Simulation summary

compound  symmetry  case  method  result  measured
IrLuC  #131  -  rev-vdW-DF2  density 13.59 g/cm³; total DOS at the Fermi energy 0.313 per eV per atom  -
alpha-LiAlO2  R-3m  -  derived from r2SCAN and from AFQMC on cohesion (with the RPA's size correction)  cohesive energy per unit volume (AFQMC) 0.714 eV/Å³  -
PbPdF4  I4/mcm  -  r2SCAN  r2SCAN electronic dielectric constant 3.51  -
ZrGeTe  P4/nmm  -  PBE  average volume per atom 22.9 Å3/atom  volume = 21.42 Å³/atom (diffraction)
Rb3NaBe2F8  P-3m1  -  PBE  average volume per atom 16.1 Å3/atom  volume = 15.75 Å³/atom (diffraction)
U2Ba2Cs2O9  #1  spin-unpolarized  r2SCAN  formation energy -3.04 eV atom⁻¹  -
Ni(OH)2  P-3m1  -  r2SCAN+rVV10  magnetic moment per atom 0.00 μB/atom  -
β-Ag2Te  -  -  r2SCAN+rVV10  bulk modulus K 60 GPa  bulk modulus = 66.48 GPa (monoclinic beta-Ag2Te, powder, 300 K, high-pressure XRD)
LiRbSiF6  #216  -  HSE06  calculated band gap 9.98 eV  -
GaTl4Cl5  #166  -  PBE  average volume per atom 33.4 Å3/atom  -
BiSO4F  #20  -  HSE06  calculated smallest valence-to-conduction band separation at the same k-point 5.02 eV; density 5.02 g/cm³; energy above the lowest-energy combination of other phases 37 meV atom⁻¹  -
UCs2OCl4  #123  -  r2SCAN  density 3.89 g/cm³; cohesive energy of the solid 4.41 eV atom⁻¹  -
Sn7CdAu2  #160  -  r2SCAN  density 7.47 g/cm³; cohesive energy of the solid 3.12 eV atom⁻¹; total DOS at the Fermi energy 0.259 per eV per atom  -
NiCoMn2  #123  -  r2SCAN  density 7.89 g/cm³; cohesive energy of the solid 4.21 eV atom⁻¹; total DOS at the Fermi energy 0.34 per eV per atom  -
double perovskite AgCs2AsCl6  #225  -  r2SCAN  formation energy -1.43 eV atom⁻¹  -
LiOH·4H2O  Cm  -  r2SCAN+D4  formation energy -1.13 eV atom⁻¹  -
BaAlBO4  R3  -  PBEsol  calculated band gap 4.67 eV  -
Mn4O3F4  Fdd2  -  r2SCAN+U  largest atomic magnetic moment 4.24 μ_B; J_s 0.00 T; E(lowest non-FM order) − E(FM) -5 meV per magnetic atom  -
Hf5Bi2S13  #12  -  HSE06  calculated band gap 1.72 eV  -
IrCu2O3  #12  compare: mixture  PBEsol against the same mixture  PBEsol decomposition energy ΔE_decomp (compound minus competing-phase mixture) 122 meV atom⁻¹  -
Ti2LiO4  #74  -  r2SCAN+U  formation energy -3.07 eV atom⁻¹  -
Cs2Tl5SbF10  P1  -  r2SCAN+rVV10  formation energy -2.26 eV atom⁻¹  -
L-SbOF  Pnma  -  HSE06  calculated smallest valence-to-conduction band separation at the same k-point 4.54 eV  -
Zr6Be16Ge7  P-6  -  the learned potential PET-MAD, at its own relaxed structure and not DFT's  V_0 (MLIP-relaxed structure) 12.82 Å3/atom; formation energy from a machine learning potential at its own optimized geometries -0.373 eV atom⁻¹; MLIP energy above competing phases (MLIP-relaxed structures) 85 meV atom⁻¹  -